DFT results

Q: What does DFT (PBEsol) give for hexagonal CeCuSn [P63/mmc]?
A: The largest local magnetic moment (spin contribution) is 0.747 Bohr magnetons.

Task: estimate the EAM (force field) result for molybdenum.
Answer: volume per atom 15.6 Å3/atom
When Mo (Im-3m) is measured, the volume is 15.57 Å³/atom (diffraction).

Task: estimate the DFT (PBEsol) result for tetragonal HgAs2 [I4122].
Answer: volume per atom 25.3 Å3/atom

Q: What does DFT (PBE) give for trigonal Hf3Zr3O2 [P321] (1/1 superlattice)?
A: The N(E) within ~0.4 eV of EF is 0.602 states/eV per atom.

Q: What does PBE+D3(BJ) give for a freestanding sheet of molybdenum diselenide (two monolayers stacked with a 180° twist, selenium above molybdenum)?
A: The bilayer binding energy is 0.541 J/m2.

Q: What does PET-OMat-S (machine-learned potential) give for Zr2TaNbC2N2 [Pm] (1 + 1 superlattice)?
A: The E_f is -1.13 eV/atom.

Q: What does r2SCAN meta-GGA give for gallium phosphide?
A: The theoretical E_gap is 1.85 eV.
As measured, GaP (F-43m) has a band gap of 2.3 eV (zinc-blende, indirect).

Task: estimate the DFT-LDA result for a freestanding sheet of zirconium monochloride (two monolayers stacked with a 180° twist, chlorine above zirconium).
Answer: E_vac − EF 4.06 eV

Task: estimate the r2SCAN meta-GGA result for monoclinic ZrSnS3Te [P2] (2/2 superlattice).
Answer: mean interatomic distance between tin and its 4 nearest neighbouring atoms 2.500 Å and mean interatomic distance between zirconium and its 4 nearest neighbouring atoms 2.504 Å

Task: estimate the rev-vdW-DF2 result for a freestanding sheet of tungsten ditelluride (parallel-stacked bilayer, Te on top of Te).
Answer: bilayer binding energy 0.203 J/m2

Task: estimate the DFT (PBE) result for anti-Ruddlesden-Popper Ca4P2O.
Answer: theoretical E_gap 1.22 eV

Q: What does r2SCAN meta-GGA give for tetragonal CsSnClIBr [P4/mmm] (2/2 superlattice)?
A: The electron effective mass m* is 0.10 m₀.

Task: estimate the DFT (PBE) result for trigonal MgHgTe2 [P3m1].
Answer: E_f -0.55 eV/atom

Q: What does PBE+D3(BJ) give for a freestanding sheet of cadmium fluoride (two monolayers stacked with a 180° twist, fluorine above cadmium) (remark: doubtful)?
A: The ionization potential (IP) is 8.46 eV.

Q: What does PET-OMAD-S (machine-learned potential) give for hexagonal Ag3Au3Sn2 [P-6m2]?
A: The E_f is -0.07 eV/atom.

Q: What does r²SCAN+D3(BJ) give for a freestanding sheet of Sb2SeTe2 (remark: doubtful)?
A: The ionization potential (IP) is 5.01 eV.

Q: What does PET-OMat-S (machine-learned potential) give for Co2Ni2CuPd [P3m1] (2 + 2 superlattice)?
A: The volume per atom is 11.9 Å3/atom.

Task: estimate the DFT (PBE) result for trigonal TaWC2 [P3m1].
Answer: N(E) within ~0.4 eV of EF 0.597 states/eV per atom

Task: estimate the r2SCAN meta-GGA result for monoclinic bismuth antimonide [P21/m] (4/4 superlattice) (remark: doubtful: differences from other cells or methods may come from unequal k-meshes, smearings or other settings).
Answer: N(E) within ~0.4 eV of EF 0.152 states/eV per atom

Task: estimate the PET-OMat-S (machine-learned potential) result for TiGaAl2Sb2As2 [P-4m2] (2 + 2 superlattice).
Answer: modulus of rigidity (Hill average) 18.88 GPa, Young's modulus (Voigt–Reuss–Hill average) 50.74 GPa, elastic constant C11 91.00 GPa, elastic constant C12 28.07 GPa, elastic constant C13 44.49 GPa and elastic constant C33 71.36 GPa

Task: estimate the optB88-vdW result for trigonal Hf2S2TeSe [P3m1].
Answer: N(E) within ~0.4 eV of EF 0.159 states/eV per atom

Q: What does SevenNet-0 (machine-learned potential) give for rhombohedral lithium bismuthate [R-3c]?
A: The E_f is -1.22 eV/atom.

Task: estimate the DFT (PBEsol) result for orthorhombic TaNbO4F2 [Pmma] (2/2 superlattice).
Answer: volume per atom 15.1 Å3/atom

Task: estimate the HSE06 hybrid DFT result for a freestanding sheet of vanadium disulfide.
Answer: largest local magnetic moment (spin contribution) 1.142 Bohr magnetons

Q: What does r²SCANh give for tetragonal Li2Cu2TiS4 [I-42m] (1/1 superlattice)?
A: The theoretical E_gap is 2.37 eV.

Q: What does HSE06@PBE give for tetragonal strontium magnesium fluoride [P4/mmm]?
A: The theoretical E_gap is 8.04 eV.

Task: estimate the PET-MAD-S 1.6+D3(BJ) (machine-learned potential) result for tetragonal NaAgCl2 [P4/nmm] (2/2 superlattice).
Answer: volume per atom 21.2 Å3/atom

Q: What does rev-vdW-DF2 give for HgZnSeTe [Pmm2]?
A: The theoretical E_gap is 0.00 eV.

Q: What does PBE+D3 give for AlInPBr [Pm] (2 + 2 superlattice)?
A: The electron effective mass m* is 0.35 m₀.

Q: What does HSE03 give for a freestanding sheet of ScSbSe2Te (remark: doubtful)?
A: The ionization potential (IP) is 4.87 eV.

Task: estimate the PBE+D3(BJ) result for a sheet of InGaS2 (two layers, parallel, S over a hollow) (remark: doubtful).
Answer: electron affinity χ 4.23 eV

Task: estimate the r2SCAN meta-GGA result for NaInSe2 [I-42d].
Answer: volume per atom 30.3 Å3/atom
Measurements on NaInSe2 (R-3m) find a volume of 23.79 Å³/atom (diffraction).